Compound & Space group & Case & experiment & Method & Remark & Result \\
\hline
HgCd2Te3(010) slab & Pmn2_1, No. 31 & d_slab = 13.8 Å & - & GGA-PBEsol & - & computed smallest valence-to-conduction band gap at the same k-point 1.042 eV \\
GaIn4NAs4(100) slab & I-4, No. 82 & d_slab = 13.6 Å & - & HSE03 & - & computed smallest valence-to-conduction band gap at the same k-point 1.089 eV \\
SnHfS4 & C2/c, No. 15 & isolated sheet, 1-layer slab & - & HSE06+D3 & - & computed smallest valence-to-conduction band gap at the same k-point 2.169 eV; hole eff. mass (directional harmonic avg.) 0.483 m₀ \\
SnPb4Se2Te3(100) slab & Imm2, No. 44 & d_slab = 8.9 Å & - & GGA-PBEsol & - & computed smallest valence-to-conduction band gap at the same k-point 0.705 eV \\
ordered Hg0.8Zn0.2S & I-4m2, No. 119 & - & - & HSE & - & computed smallest valence-to-conduction band gap at the same k-point 0.820 eV \\
InAl2Sb3 & C2 & (100) surface, 13.3 Å film & - & HSE & - & computed smallest valence-to-conduction band gap at the same k-point 1.323 eV \\
PdTl2ClBr3 & Amm2, No. 38 & - & - & optB88-vdW & - & computed smallest valence-to-conduction band gap at the same k-point 1.174 eV \\
MgCN2 & P6_3/mmc, No. 194 & - & - & HSE & - & computed smallest valence-to-conduction band gap at the same k-point 5.445 eV \\
CsHgBrI2 & P21/m & (100) surface, 7.8 Å film & - & GW (G₀W₀@PBEsol) & - & computed smallest valence-to-conduction band gap at the same k-point 5.212 eV \\
HgCdSSe(100) slab & Pmn2_1, No. 31 & d_slab = 6.3 Å & - & HISS & - & computed smallest valence-to-conduction band gap at the same k-point 2.677 eV \\
ZrMg2O4 & C2/m, No. 12 & - & - & HSE & - & computed smallest valence-to-conduction band gap at the same k-point 5.600 eV; hole eff. mass (directional harmonic avg.) 0.981 m₀ \\
CoPS & P21/c & (010) surface, 13.4 Å film & - & SG4 & doubtful: the gap is so narrow that the bands may be crossed or inverted & computed smallest valence-to-conduction band gap at the same k-point 0.141 eV \\
MoNaKO2F4 & P4/nmm, No. 129 & - & - & HISS & - & computed smallest valence-to-conduction band gap at the same k-point 4.292 eV \\
KNO2(001) slab & P2_1/c, No. 14 & d_slab = 6.7 Å & - & HSE12s & - & computed smallest valence-to-conduction band gap at the same k-point 5.187 eV \\
UNa4O5(001) slab & I4/m, No. 87 & d_slab = 6.9 Å & - & N12 & - & computed smallest valence-to-conduction band gap at the same k-point 1.583 eV \\
Rh2O3(II)-type Ga2O3(010) slab & - & d_slab = 7.5 Å & bulk Ga2O3 (β, C2/m): smallest direct gap = 4.9 eV (ARPES) & r²SCAN & - & computed smallest valence-to-conduction band gap at the same k-point 1.534 eV \\
Pt4SSe4Te3 & Pm, No. 6 & isolated sheet, 1-layer slab & - & r²SCAN+D3(BJ) & - & computed smallest valence-to-conduction band gap at the same k-point 0.954 eV \\
BaKSb(110) slab & F-43m, No. 216 & d_slab = 17.3 Å & - & HISS & - & computed smallest valence-to-conduction band gap at the same k-point 1.603 eV \\
NaLiTa2S4 & P-3m1 & (11-20) surface, 8.3 Å film & - & mBEEF & - & computed smallest valence-to-conduction band gap at the same k-point 0.323 eV \\
ScKSe2(11-20) slab & P-3m1, No. 164 & d_slab = 13.7 Å & - & HSE & - & computed smallest valence-to-conduction band gap at the same k-point 2.445 eV \\
ordered GaTe0.5S0.5 & P6_3mc, No. 186 & isolated sheet, 1-layer slab & - & HSE06+D3(BJ) & - & computed smallest valence-to-conduction band gap at the same k-point 1.761 eV \\
Cd2KCsP2(11-20) slab & P-3m1, No. 164 & d_slab = 6.6 Å & - & HLE17 & - & computed smallest valence-to-conduction band gap at the same k-point 1.105 eV \\
CdTe & P4_2/mnm, No. 136 & - & CdTe (cubic, F-43m): band gap = 1.45 eV & MGGAC & - & computed smallest valence-to-conduction band gap at the same k-point 2.196 eV \\
HgSbP(11-20) slab & P3m1, No. 156 & d_slab = 5.8 Å & - & HSE & - & computed smallest valence-to-conduction band gap at the same k-point 1.066 eV \\
Al2BaS4 & - & (100) surface slab, film thickness ~8 Å, plane indexed on the ordered lattice, Te replacing the outermost S atoms & - & optB88-vdW & - & computed smallest valence-to-conduction band gap at the same k-point 2.512 eV \\
CsIO3 & Pmn2_1, No. 31 & - & CsIO3 (R3m): band gap = 4.2 eV (powder) & HSE & - & computed smallest valence-to-conduction band gap at the same k-point 4.480 eV \\
Ga4InAsSb4(11-20) slab & R3m, No. 160 & d_slab = 4.3 Å & - & HSE & - & computed smallest valence-to-conduction band gap at the same k-point 1.914 eV \\
MoWSTe3 & P2_1/m, No. 11 & isolated sheet, 2 ML & - & HSE & - & computed smallest valence-to-conduction band gap at the same k-point 1.541 eV \\
GaS & Pnnm & - & GaS (P63/mmc): smallest direct gap = 3.05 eV & HISS & - & computed smallest valence-to-conduction band gap at the same k-point 3.206 eV \\
LaSeO3F & P-1, No. 2 & - & - & HSEsol & - & computed smallest valence-to-conduction band gap at the same k-point 5.752 eV; hole eff. mass (directional harmonic avg.) 2.131 m₀ \\
RhTeBr & C2/m, No. 12 & - & - & HISS+SOC & - & computed smallest valence-to-conduction band gap at the same k-point 1.934 eV; hole eff. mass (directional harmonic avg.) 1.523 m₀ \\
AuLaSrSTe2(010) slab & Cmcm, No. 63 & d_slab = 14.4 Å & - & HSE & - & computed smallest valence-to-conduction band gap at the same k-point 1.325 eV \\